monoclinic Au2La3Si4 in C2/m was studied in HSE06, where its calculated VBM–CBM gap equals 0.00 eV.

A carbon substitutional on arsenic (C_As) (site 1 of 3) in monoclinic ordered NbAs0.5P0.5 in C2 (25% C substitution) was studied in SG4, where its calculated energy gap between occupied and unoccupied states equals 0.000 eV.

Within r2SCAN, cubic AsCrSe(001) surface in P2_13 (12.1 Å thick film) is found to have a calculated VBM–CBM gap of 0.39 eV.

Within HSE06, tetragonal GaP(100) surface in P4_2/mnm (13.3 Å thick film) is found to have an average nearest-neighbor distance of 2.324 Å, a z_max − z_min of the slab's atomic positions of 11.26 Å and a closest atom–atom distance of 2.262 Å.

Within r2SCAN, a palladium substitutional on platinum (Pd_Pt) in trigonal Cu9NiPt2 in P-3m1 (sublattice concentration 1/6) is found to have a ΔE_sub of 0.22 eV.

The (110) surface of Ti2ZnAl in P4/mmm (5.9 Å film) was studied in MS1, where its work function φ equals 3.84 eV.

monoclinic CuLa6Se5 in C2/m was studied in HSE06, where its density of states within about 0.4 eV of the Fermi energy equals 0.476 states/eV per atom.

alpha-O3U(10-10) surface in P-3m1 (19.5 Å thick film) was studied in rVV10+U, where its valence band maximum below the vacuum level equals 7.57 eV.

As measured, Ag2O3 (Fdd2) has a = 10.49, b = 12.869, c = 3.664 Å (diffraction, on the paper's own axes). Within HSE06, Ag2O3 in Fdd2 is found to have a lattice constant a of 10.44 Å, a cell length b of 12.74 Å and a c lattice constant of 3.818 Å.

Within PBEsol, monoclinic Ga4In5Zn(100) surface in C2/m (8.4 Å thick film) is found to have a work function φ of 4.07 eV.

A sheet of Mo5S7SeTe2 in Cm (2 layers) was studied in r2SCAN+D3(BJ) (remark: doubtful), where its electron affinity χ equals 4.29 eV.

A neutral Se vacancy (site 1 of 3) in WMoSe3Te in P-6m2 (48-atom cell) was studied in HSE06, where its calculated max. energy gap near E_F equals 0.280 eV and its calculated energy gap between occupied and unoccupied states equals 0.280 eV.

Within PBEsol, a zinc substitutional on silicon (Zn_Si) in orthorhombic Ge2Rh5Si in Pbam (sublattice concentration 1/4) is found to have a density of states within about 0.4 eV of the Fermi energy of 0.549 states/eV per atom.

Within rVV10, a sheet of orthorhombic ReSSe3W in Pmn2_1 (1-layer-thick film) is found to have a formation energy per atom of -0.24 eV atom⁻¹.

Within HLE17, a bromine substitutional on oxygen (Br_O) in β-cristobalite O2Si in I-42d (sublattice concentration 1/16) is found to have a cell spin magnetic moment of 1.001 Bohr magnetons and a maximum atom-resolved spin moment of 0.221 Bohr magnetons.

A neutral Mg-on-Ir antisite (6-fold site) in MgIr2 in P63/mmc (36-atom cell) was studied in PBEsol, where its density of states within about 0.4 eV of the Fermi energy equals 0.711 states/eV per atom.

Within PBEsol, tetragonal Cu2Li2S4Ti(001) surface in I-42m (5.6 Å thick film) is found to have a calculated direct band gap of 1.976 eV.

A neutral vacancy on the palladium sublattice (V_Pd) in trigonal Ag5PdSn2 in P3m1 (supercell size: 32 atoms) was studied in r2SCAN, where its density of states within about 0.4 eV of the Fermi energy equals 0.325 states/eV per atom.

Cr3Rh4 in C2/m was studied in r2SCAN, where its closest atom–atom distance equals 2.496 Å.

orthorhombic Cu2SnTe3(010) surface in Imm2 (12.9 Å thick film) was studied in MS-B86bl, where its density of states within about 0.2 eV of the Fermi energy equals 0.081 states/eV per atom.

Within PBEsol, orthorhombic Ge2Si(110) surface in Cmc2_1 (hydrogen-terminated film, 11.8 Å thick) is found to have an E_surf with the bulk solid and H2 molecules as reference states of 0.328 J/m².

Neutral argon at an interstitial site (Ar_i) in trigonal F6NaPtRb in P312 (supercell size: 27 atoms) was studied in HSE06, where its calculated max. energy gap near E_F equals 5.017 eV and its calculated energy gap between occupied and unoccupied states equals 5.017 eV.

Within r2SCAN, BaSr2LaIn4 in I4/mmm is found to have a mass density of 5.536 g/cm3, an average nearest-neighbor distance of 3.482 Å, a lattice constant a of 5.786 Å, a c lattice constant of 32.64 Å, an avg. distance from Sr to its 8 NNs of 3.563 Å and an avg. distance from Ba to its 8 NNs of 3.631 Å.

As substituting for S in Cu3SbS4 in P-43m (25% As) was studied in r2SCAN, where its density of states within about 0.4 eV of the Fermi energy equals 0.416 states/eV per atom.